CaCu2V2O8 (P21/c); Boltzmann equation in r²SCAN+U; proportion of κ$_{lat}$ due to intermode phonon tunnelling at room temperature (Boltzmann transport, r²SCAN+U): 30.94 %; average phonon linewidth-to-frequency ratio at room temperature from the Boltzmann transport equation with r2SCAN+U: 2.61 %
BeCdGe$_2$As$_4$ (#121); r²SCAN+rVV10; MFP below which phonons contribute 50% of κ$_{lat}$ at room temperature (r²SCAN, BTE): 221.0 nm; proportion of heat-carrying phonon scattering due to four-phonon interactions in an r2SCAN BTE calculation at room temperature: 11.5 %
LuMnSi (Pnma); r²SCAN+rVV10; maximum local moment m$_{max}$: 3.47 μ_B; μ_0M_s: 0.00 T; magnitude of the spin polarization at the Fermi level: 0.00 %; min(E$_{non}$-FM) − E$_{FM}$: -126 meV per magnetic atom; vs experimental value: ordered moment = 2.18 μB (for Mn, at 2 K, by neutron diffraction)
C40 niobium disilicide (#180); GGA-PBEsol; ω$_{ln}$: 28.9 meV; clean-limit London penetration depth: 68 nm; coherence length ξ of the defect-free superconductor: 2625 nm; twice the first moment of the Eliashberg function α²F(ω): 365 meV²